Computed values

We ran DFT (PBEsol) on Mn4Te3Se (space group R-3m, #166) (-0.75% [0001] uniaxial strain) and found that its mean transverse strain ε_trans is 0.243 %.
When chalcopyrite MgSiP2 is calculated with HSE06@PBE, the calculated energy gap is 2.03 eV. In experiments on it, the band gap is 2.34 eV (chalcopyrite, UV-vis-NIR transmittance).
We ran DFT (r2SCAN) on GeSiO4 (space group Imm2, #44) (P = 2.5 GPa) and found that its calculated energy gap is 5.00 eV.
We ran DFT (PBEsol) on Pt3Ag5 intermetallic (space group Pm, #6) and found that its calculated energy gap is 0.00 eV.
We ran DFT (r2SCAN) on the lithium vanadium niobium oxide Li2V3NbO8 (space group Cc, #9) and found that its net magnetization is 0.00 μ_B/atom.
When Sn3ZnO4 (space group Pmm2) (+3% biaxial strain in the (001) plane, other dimensions held) is calculated with PBE+D3, the calculated energy gap is 1.16 eV.
When the tungsten molybdenum oxide WMoO6 (space group Pmc21, #26) is calculated with rev-vdW-DF2, the cell volume per atom is 12.7 Å3/atom.
We ran DFT (PBEsol) on GeCSi6 (space group Cm, #8) and found that its cell volume per atom is 17.6 Å3/atom.